Computed values

Calculations on neutral antisite C on the Al sublattice (C_Al) in hafnium aluminum carbide Hf5Al2C3 in R-3m, no. 166 (30-atom cell, from the pure elements) with PBE yield a formation energy of 2.97 eV.
With LDA, we obtain for HfSnO4 in P21/m a calculated band gap of 2.98 eV.
With PBEsol, we obtain for the manganese gallium germanide MnGaGe in P4/nmm, no. 129 a density of states within about 0.2 eV of the Fermi level of 0.558 states/eV per atom, a spin polarisation near the Fermi level of 4.44 % and a largest spin moment on one atom of 2.160 μB. Measurements on it find an ordered moment of 1.66 μB (Cu2Sb type, for Mn, M(I) site).
With r2SCAN, we obtain for monoclinic BaBiO3 in C2/m, no. 12 a lattice constant a of 10.64 Å, a lattice constant b of 6.151 Å, a lattice constant c of 6.207 Å, a density of 7.903 g/cm³, a mean distance to the nearest neighbour of 2.259 Å and a β of the conventional cell of 125.3 °. When BaBiO3 (C2/m) is measured, a = 4.354 Å (perovskite, pseudo-cubic cell parameter of monoclinic crystal, powder x-ray diffraction, on the paper's own axes). When BaBiO3 (orthorhombic) is measured, the density is 7.88 g/cm³.
With r2SCAN, we obtain for Co at the Si position (Co_Si) (site 2 of 3) in Si5C in I-4m2, no. 119 (1 in 45) (remark: doubtful: this method may have relaxed the cell to another structure than the given one) a density of states within about 0.4 eV of the Fermi level of 0.149 states/eV per atom.
Calculations on a neutral C vacancy in Nb2CAs MAX phase in P63/mmc (32-atom cell) with r2SCAN yield a mean outward shift of the defect site's first shell of neighbours of 0.025 Å and a largest shift of a host atom of 0.037 Å.
Calculations on a (100)-oriented In3PAs2 surface in I-4m2, no. 119 (4.3 Å film) with HSE06 yield an electron affinity of 3.27 eV.
With PBEsol, we obtain for the (010) surface of CdHg2Zn2Te5 in Imm2 (8.9 Å film) an electron affinity of 4.06 eV.
Calculations on neutral antisite W on the Te sublattice (W_Te) in a sheet of WSeTe (under +1.2% of biaxial strain in its plane, 36-atom cell) with LDA yield a net spin moment of the cell of 2 μB and a largest spin moment on one atom of 0.998 μB.
With PBEsol, we obtain for zircon-type ScAsO4 in I41/amd, no. 141 a mean electronic relative permittivity of 4.241, a long-wavelength refractive index (mean over directions) of 2.059 and a birefringence (extraordinary less ordinary index) of 0.179.
With MACE-MPA-0 (machine-learned potential), we obtain for LiY3S3Se2 in P-62m, no. 189 an elastic constant C44 of 2.82 GPa, a Poisson's ratio (Hill average) of 0.438, a longitudinal speed of sound in a polycrystal of 4.073 km/s, a transverse speed of sound in a polycrystal of 1.355 km/s and an elastic Debye temperature of 139.3 K.
Calculations on a (100)-oriented SnSi2Ge3 surface in I-4m2, no. 119 (6.1 Å film, hydrogen-capped) with PBE0@PBE yield an electron affinity of 2.79 eV.
With PBE+D4, we obtain for a neutral N monovacancy (V_N) in chalcopyrite MgSiN2 (32-atom cell) a net spin moment of the cell of 0.995 μB and a largest spin moment on one atom of 0.396 μB.
Calculations on NiAs-type SnCu with PBEsol yield a volume of 18.3 Å³ per atom. Measurements on SnCu (P63/mmc) find a volume of 19.33 Å³/atom (diffraction).
With LAK, we obtain for a (110)-oriented 3C-SiC surface in F-43m, no. 216 (20.0 Å film, hydrogen-capped) an ionization potential of 5.36 eV.
With PBEsol, we obtain for a (11-20)-oriented Pb5S4Se surface in R-3m, no. 166 (8.4 Å film) an ionization potential of 4.64 eV.
Calculations on the (001) surface of indium chloride InCl in Cmcm, no. 63 (20.3 Å film) with HSE06@PBE yield an ionization potential of 5.23 eV.
With PBE, we obtain for a two-dimensional (2D) nanosheet of tungsten molybdenum oxide WMoO6 in Pm, no. 6 (2 layers) (remark: doubtful) an ionization potential of 7.55 eV.
With r2SCAN, we obtain for the (010) surface of PtNiSi2 in Pmn21 (16.2 Å film) a work function of 4.99 eV.
With r2SCAN+D3(BJ)-ATM, we obtain for Nb at the Ti position (Nb_Ti) (site 1 of 2) in scandium titanium nitride ScTi3N4 in R-3m, no. 166 (8.33% Nb) a density of states within about 0.4 eV of the Fermi level of 0.351 states/eV per atom.
With PBEsol, we obtain for the (11-20) surface of CdBe4S3Se2 in R3m (7.2 Å film) a calculated smallest direct gap of 2.700 eV.
Calculations on a (001)-oriented cubic Na3SbSe4 surface in I-43m, no. 217 (18.5 Å film) with r2SCAN+D4 yield a calculated smallest direct gap of 1.442 eV.
Calculations on the (10-10) surface of Zr3Te2S in R32 (9.2 Å film) with SevenNet-l3i5 (machine-learned potential) yield a surface energy of 0.67 J/m².
Calculations on the yttrium scandium indium nitride YScIn2N4 in C2/m, no. 12 with PET-OMAD-S (machine-learned potential) yield a shear modulus (Hill average) of 90.35 GPa, a Young's modulus (Hill average) of 230.9 GPa, a Poisson's ratio (Hill average) of 0.278, a longitudinal speed of sound in a polycrystal of 6.521 km/s, a transverse speed of sound in a polycrystal of 3.618 km/s and an elastic Debye temperature of 515.4 K.